Calculated properties

DFT-HSE06 predicts that S substituting for N (site 1 of 4) in GeSiN2O (Pc) (1 in 16) (remark: doubtful: two programs disagree under PBEsol) has an energy of substitution of 3.97 eV.
DFT-r2SCAN gives Rh₃MoTi₄ (No. 123) a density of states within about 0.4 eV of the Fermi energy of 0.863 states/eV per atom.
DFT-HSE06 predicts that Ba2PtAl (R3m) has a calculated VBM–CBM gap of 0.00 eV.
DFT-HSE06 gives wolframite-type ScNbO4 (P2/c) a calculated minimum vertical band gap of 5.228 eV. Experimentally, it has an optical gap of 4.8 eV (from a fit with excitons, not a Tauc plot, at room temperature, by diffuse reflectance, on a powder).
SevenNet-l3i5 (machine-learned potential) gives a neutral helium interstitial defect in CuMg₂As₂O₈ (No. 2) (supercell size: 26 atoms, reference: pure elements) a defect formation energy of 0.20 eV.
r2SCAN+SOC gives the (110) surface of CdS (P42/mnm) (7.5 Å film) a calculated VBM–CBM gap of 0.00 eV. Experiment gives bulk CdS (hexagonal, P63mc) a band gap of 2.42 eV.
DFT-PBEsol gives a mercury-on-cadmium substitution (site 3 of 3) in ordered Mg₀.₁₂₅Cd₀.₃₇₅Zn₀.₅O (No. 6) (substituted fraction x = 1/6) an energy of substitution of 1.63 eV.
GFN1-xTB (tight binding) gives a neutral missing silicon atom (site 2 of 11) in Ge₄Si₁₁C (No. 8) (32-atom supercell) a density of states within about 0.4 eV of the Fermi energy of 0.229 states/eV per atom.
DFT-r2SCAN gives ScNiAlO4 (Imma) (remark: not the ground state) an a-axis length of 5.841 Å, a b-axis length of 6.018 Å and a cell parameter along the c axis of 8.263 Å.
DFT-PBEsol gives the (100) surface of MnCo4Ni4 (I4/mmm) (14.8 Å film) a magnetic moment of 1.34 μ_B/atom.
rVV10 predicts that MoNbS₂Se₂ (No. 44) has an E_f of -0.87 eV atom⁻¹.
MEAM (force field) gives a (101̄0)-oriented Ni₂W surface (No. 191) (film 3.5 angstroms in thickness) a surface energy γ of 2.25 J/m2.
DFT-HSE06 gives a neutral missing silicon atom in Hg₂SiS₄ (No. 82) (supercell size: 35 atoms, reference: pure elements) (remark: doubtful: it includes the strain energy of another functional's geometry) a defect formation energy of 4.48 eV.
DFT-r2SCAN predicts that SrBa₂O₃ (No. 71) has an a-axis length of 3.813 Å, a b-axis length of 5.417 Å and a cell parameter along the c axis of 11.56 Å.
BLYP predicts that a (0001)-oriented AlPdMg₂ surface (No. 194) (film 17.2 angstroms in thickness) (remark: doubtful: it includes the strain energy of another functional's geometry) has a surface energy γ of 0.53 J/m2.
LAK gives an iron-on-platinum substitution (next to 12 Pt) in Pt₇Mg (No. 225) (14.3% Fe doping) a density of states within about 0.4 eV of the Fermi energy of 0.595 states/eV per atom, a spin polarization ratio near the Fermi energy of -2.57 %, a total spin moment per cell of 5.626 μB and a maximum local spin moment of 3.622 μB.
DFT-r2SCAN gives RuTiScLaO₆ (No. 146) an E_f of -2.99 eV atom⁻¹.
DFT (LDA) gives Cu substituting for Si in SiC2N4 (Pn-3m) (1 in 4) a calculated widest band gap in the vicinity of the Fermi level of 3.614 eV and a calculated HOMO-LUMO gap of 0.000 eV.
MACE-MPA-0 (machine-learned potential) predicts that a silver-on-cadmium substitution (site 3 of 8) in ordered CdS₀.₂₅Se₀.₇₅ (No. 156) (substituted fraction x = 1/24) has an energy of substitution of 1.15 eV.
r2SCAN+SOC predicts that a neutral missing calcium atom in ordered Sr₁.₅Ca₀.₅Zn (No. 123) (24-atom supercell) has a density of states within about 0.4 eV of the Fermi energy of 0.848 states/eV per atom.
DD-RSH-CAM gives a chlorine-on-phosphorus substitution in CdGeP₂ chalcopyrite (substituted fraction x = 1/16) a calculated widest band gap in the vicinity of the Fermi level of 1.142 eV and a calculated HOMO-LUMO gap of 1.142 eV. In the lab, undoped CdGeP2 (I-42d) shows a band gap of 1.8 eV.
r2SCAN+D3(BJ)-ATM+SOC predicts that Nb₂₅La₂C₂₇ (No. 71) (close dopant pair) (remark: doubtful: it includes the strain energy of another functional's geometry) has a pair binding energy (negative = bound) of -0.862 eV.
SevenNet-l3i5 (machine-learned potential) predicts that Ag2In3Bi (Fmm2) has a modulus of rigidity (Hill average) of 10.10 GPa, a Young's modulus (Voigt–Reuss–Hill average) of 28.24 GPa, a VRH Poisson's ratio of 0.398, a polycrystalline longitudinal sound velocity of 2.637 km s⁻¹, a polycrystalline shear wave velocity of 1.085 km s⁻¹ and a Debye temperature derived from elastic moduli of 125.3 K.
vdW-DF2 gives the (11-20) surface of SrCrF6 (R-3m) (7.1 Å film) an ionization potential (IP) of 7.59 eV.